First-principles data

Formula & Symmetry & System & Theory & Remark & Result & measured \\
\hline
CoIr2Si6 & P-3m1 & - & PET-OMat-S (machine-learned potential) & - & incompressibility 172 GPa & - \\
hcp Ar & - & 4 GPa & rVV10 & doubtful: two programs disagree under rVV10 & min. optical phonon freq. at Γ (imag. as negative) 57.96 cm^-1 & - \\
rhombohedral MgTe & R3m, #160 & - & HSE06 & - & computed minimum direct band gap 3.269 eV & MgTe (F-43m): band gap = 3.6 eV \\
tetragonal ordered Sn0.75Ge0.25O2 & P-4m2, #115 & (110) in-plane biaxial strain of +2% & evGW0@r2SCAN & - & computed minimum direct band gap 3.489 eV & - \\
LaAu2AgZn2 & P-3m1 & - & PBEsol+D3 & - & heat of formation -0.5 eV atom⁻¹ & - \\
tetragonal ordered Ga0.2Al0.8P0.4As0.6 & I-4m2, #119 & - & r2SCAN & - & min. optical phonon freq. at Γ (imag. as negative) 78.53 cm^-1 & - \\
tetragonal LaLuV2O8 & I-4m2, #119 & keeping the LuInV2O8 lattice & CHGNet 0.3.0 (machine-learned potential) & - & min. optical phonon freq. at Γ (imag. as negative) -106.3 cm^-1 & - \\
hexagonal Ti4C2SbTe & P-6m2, #187 & - & PET-OMat-S (machine-learned potential) & - & cell volume per atom 15 Å3/atom & - \\
orthorhombic HfSn2 & Cmcm, #63 & (001) in-plane biaxial strain of -2.25% & HISS & - & density of states within about 0.2 eV of the Fermi energy 0.258 states/eV per atom; strain energy E_s 10.52 meV atom⁻¹; average of the two in-plane principal stresses (tension taken as positive) -3.555 GPa & - \\
monoclinic Nb2CoPd3 & C2, #5 & - & r2SCAN & - & heat of formation -0.2 eV atom⁻¹ & - \\
orthorhombic RhCu5 & Cmmm, #65 & - & PET-MAD-S 1.6 (machine-learned potential) & - & cell volume per atom 12 Å3/atom & - \\
SrCa4CdS6 & C2/m & - & TASK & doubtful & effective mass of electrons 0.50 mₑ & - \\
trigonal KRb3SeSO6 & P3m1, #156 & - & r2SCAN+D3(BJ) & - & effective mass of electrons 2.15 mₑ & - \\
HfWTi2C4 & R3m & - & HSE03 & - & computed energy gap 0.0 eV & - \\
trigonal TaMo4CN4 & P3m1, #156 & - & r2SCAN & - & computed energy gap 0.0 eV & - \\
trigonal RuSF & P3m1, #156 & - & LDA & - & min. optical phonon freq. at Γ (imag. as negative) 210.8 cm^-1 & - \\